DFT results

crystal, symmetry, system, experiment, method, remark, result
Li2CaPbCl6, R3, +1.5% uniaxial strain along [0001], -, DFT (r2SCAN), -, electron effective mass 1.12 m_e
NaGe6, Cmcm, -, -, GFN1-xTB (tight binding), doubtful: it relaxed to a cell whose proportions differ from the given one's by over 8%, density of states within about 0.4 eV of the Fermi level 0.270 states/eV per atom
C8H7BrO2, P-1, -, -, rVV10, -, lowest optical phonon at the zone centre (negative if imaginary) 41.49 cm⁻¹
LaCr2Si2, I4/mmm, uniaxially strained by -1.6% along [110], -, DFT (r2SCAN), -, volume 19 Å³/atom
Pd4Ni5, I4/m, -, -, DFT (PBEsol), -, magnetic moment 0.5 μB/atom
ZnY2SiN4, I-42m, -, -, DFT (PBEsol), -, volume 14 Å³/atom
Ir2Ni, Fmmm, -, -, hybrid DFT (HSE06), -, density of states within about 0.4 eV of the Fermi level 0.664 states/eV per atom
brownmillerite Sr2Fe2O5, Pbcm, -, Sr2Fe2O5 (Ima2): volume = 13.57 Å³/atom (diffraction), DFT (PBEsol), -, volume 13 Å³/atom